DFT results

r2SCAN+D4 gives rhombohedral Al1 Au1 Cl1 N1 (R3m) a calculated band gap of 0.00 eV.
HSE03 predicts that wurtzite AlN (P63mc) (+1% uniaxial strain along [0001]) has a calculated band gap of 5.29 eV. Measurements on unstrained AlN (adamantine, P63mc) find a band gap of 6.2 eV (300 K).
GW (G0W0 from PBE) predicts that trigonal Nb2 O6 Sn1 (P-3m1) (pressurized to 6 GPa) has a calculated band gap of 1.53 eV. Experimentally, Nb2 O6 Sn1 (C2/c) at ambient pressure has an optical gap of 2.33 eV (roughly, with about 2.45 eV in most powders from a flux, at an unstated temperature, by diffuse reflectance).
PBEsol predicts that Ca3WO6 (R-3) (-1% biaxial strain in the (0001) plane) has a calculated band gap of 3.43 eV. When unstrained Ca3WO6 (P21/c) is measured, the band gap is 3.6 eV (powder, diffuse reflectance).
PBE gives cubic Al4 Pr1 Y1 (F-43m) (ε_biax = -1% in the (001) plane) a calculated band gap of 0.00 eV.
r2SCAN predicts that orthorhombic Co2 Ru2 Ta1 Ti1 (Imm2) (ε_biax = -1.5% in the (010) plane) has a calculated band gap of 0.00 eV.
HSE06@PBE predicts that orthorhombic Ba1 Cl2 F2 Sr1 (Imma) (+0.5% axial strain in the [010] direction) has a calculated band gap of 7.09 eV.
LDA gives W4S3Se2Te3 (Pm) (+1.5% biaxial strain in the (001) plane) a calculated band gap of 0.00 eV.
GW (G0W0 from PBE) predicts that In1 P1 (-1% axial strain in the [110] direction) has a calculated band gap of 1.25 eV. Experimentally, unstrained In1 P1 (cubic (-43m), F-43m) has a band gap of 1.35 eV.
HSE06@PBE gives tetragonal Al1 As2 Ga1 (P-4m2) (keeping the GaAlP2 lattice) a calculated band gap of 1.92 eV.
PBE predicts that TaPtSe4 (P2/m) has a calculated band gap of 0.00 eV.
LAK predicts that orthorhombic Mg3 O4 Zn1 (Cmmm) (-2.4% axial strain in the [010] direction) has a calculated band gap of 4.18 eV.
PW91 gives tetragonal Ge4 Ni3 Pt1 (P4/mmm) (pressurized to 5 GPa) a calculated band gap of 0.00 eV.
PBE predicts that trigonal Al1 Ga1 N2 (P3m1) (ε_biax = -3% in the (0001) plane) has a calculated band gap of 2.62 eV.
HSE06 predicts that KSrLaTeO6 (F-43m) has a calculated band gap of 4.72 eV.
GW (G0W0 from PBE) predicts that zinc blende AlP (F-43m) (ε_biax = +1% in the (111) plane) has a calculated band gap of 2.26 eV. In experiments on unstrained AlP (F-43m), the band gap is 2.5 eV (0 K).